First-principles data

formula	symmetry	system	method	remark	result	expt.
CaCl⁺ formation from gaseous CaCl₂⁺ by neutral loss of Cl	-	-	ωB97M-V//ωB97X-D3(BJ)	not checked against measurements	dissociation energy D_0 1.19 eV	-
a-InGaZnO (In:Ga:Zn = 2:1:1)	-	Zn atom (neighbours O at 1.96, 2.00, 2.07, 2.14 and 2.15 Å; nearest metal In at 2.96 Å; 2.23 Å from the defect) at an O vacancy (charge +2; the missing O was bonded to 2 In, 1 Ga and 1 Zn; nearest metals Zn at 2.2 Å, Ga at 2.4 Å, In at 2.4 Å, In at 2.6 Å and Zn at 3.5 Å)	r2SCAN meta-GGA	not checked against measurements; a learned potential made the glass; without the cell's charged background, about 0.2 eV higher per unit of positive charge; with the core hole its sign may differ	initial-state contribution to the Zn 1s binding energy shift from the average over Zn atoms in the defect-free film 0.30 eV; initial-state Zn 1s core-level shift (CLS) from the same atom's binding energy in the pristine structure 0.58 eV	-
gaseous RuO3F2	-	name: difluorotrioxoruthenium	B2GP-PLYP-D3(BJ)//ωB97X-D3(BJ)	not checked against measurements	vertical ionisation energy (VIE) 13.60 eV; adiabatic electron affinity (AEA) 4.46 eV; vertical photodetachment energy of the anion 5.58 eV	-
the reaction CH2NC(CH3)NC* + O* → CHNC(CH3)NC* + OH* on Co(0001)	-	-	harmonic transition-state theory on r2SCAN+rVV10//rev-vdW-DF2	the same calculation in rev-vdW-DF2 missed its lab check on barriers; its magnetic state may differ from rev-vdW-DF2's	log10 of the forward rate constant in s⁻¹ at 200 °C, per site at unit coverages 3.7; log10 of the forward rate constant in s⁻¹ at 300 °C, per site at unit coverages 5.4; log10 of the forward rate constant in s⁻¹ at 400 °C, per site at unit coverages 6.6; log10 of the reverse reaction rate per site in s⁻¹ at unit coverages and 300 °C 6.2	-
rhombohedral IGZO	#160	Hf_Zn	r2SCAN with HSE06 band edges + a hydrogenic model with r2SCAN's band mass	spin-orbit coupling matters here, and is left out; less sure for a partly filled d or f shell; the host's gap may be too narrow	(2+/+) level relative to the valence band maximum 2.92 eV; (2+/+) level's depth below the conduction band minimum 0.11 eV; (+/0) level relative to the valence band maximum 3.00 eV; (+/0) level's depth below the conduction band minimum 0.03 eV	-
Si–Co pair (neutral atoms, isolated)	-	lowest state found, referenced to the free atoms	scalar-relativistic MP2	not checked against measurements	potential energy of interaction with the atoms 0.2 Å apart 7238.2 eV; potential energy of interaction with the atoms 0.25 Å apart 4613.8 eV; potential energy of interaction with the atoms 0.3 Å apart 3012.6 eV; potential energy of interaction with the atoms 0.35 Å apart 2035.6 eV; potential energy of interaction with the atoms 0.4 Å apart 1424.2 eV; potential energy of interaction with the atoms 0.45 Å apart 1022.4 eV	-
Si(100)-p(2×2) (clean, buckled dimers)	-	C atom (bonded to 2 C and O) of intact adsorbed hexafluoroacetylacetone (enol), adsorption density 0.85 nm⁻²	PBEsol ΔSCF on r2SCAN+rVV10 geometries	its lab check passed, but had no case like this; less sure, as electrons probably drifted into a level that the hole pulls down	carbon 1s ionisation energy referred to the adsorbate-free surface's vacuum level after calibration against a single measured line 291.63 eV	-
the reaction cyclo[C(CHCH)CHCHCHCH]* → cyclo[C(CHCH)CCHCHCH]* + H* on Rh(211)	-	-	rev-vdW-DF2	this method missed its lab check	transition-state energy relative to the adsorbed reactant 0.56 eV	-
a-InGaO (In:Ga = 1:1)	-	O atom (neighbours Ga at 1.87 Å (which has 4 O), In at 2.15 Å (6 O), In at 2.19 Å (6 O); 3.26 Å from the defect) at an O vacancy (charge +2; the missing O was bonded to 1 In and 2 Ga; nearest metals Ga at 1.8 Å, In at 2.3 Å, Ga at 2.7 Å, Ga at 2.8 Å and In at 3.2 Å), smeared by 1 eV, energy axis anchored to the peak position measured for ZnO	r2SCAN with half a core hole	not checked against measurements; a learned potential made the glass; includes a lasting rearrangement of the glass	cross section at the 1st of 3 maxima in the O K-edge NEXAFS spectrum 0.94 Mb; cross section at the 2nd of 3 maxima in the O K-edge NEXAFS 1.04 Mb; oxygen K-edge X-ray absorption cross section at peak 3 of 3 0.49 Mb	-
Li2PdAl	F-43m	-	RPBE	-	a 6.170 Å	a = 6.033 Å (diffraction)
a Ge vacancy near the interface of pseudomorphic Si0.5Ge0.5 on Si(001)	-	0.7 Å into the Si0.5Ge0.5 from interface 1, at a site bonded to 1 Ge + 3 Si	TASK	one site in one model; a nearby site is lower; a lower state of another sort isn't counted; includes a wider rearrangement of the stack; the same calculation in HSE06 missed its lab check	energy of the 0/-1 transition level relative to the valence-band edge of Si₀.₅Ge₀.₅ 0.30 eV; energy of the -1/-2 transition level relative to the valence-band edge of Si₀.₅Ge₀.₅ 0.27 eV	-
aluminum-doped HfO₂, antipolar orthorhombic phase (Pbca), 6.25% of cation sites doped, 1.56% of oxygen sites vacant as compensation	-	coherent with the (001) plane of the polar phase at 0% biaxial strain, in its own most stable orientation, one SQS supercell (Hf₃₀Al₂O₆₃)	HSE06 on r2SCAN+rVV10 geometries	not checked against measurements	calculated E_g (counting any defect levels) 5.3 eV	-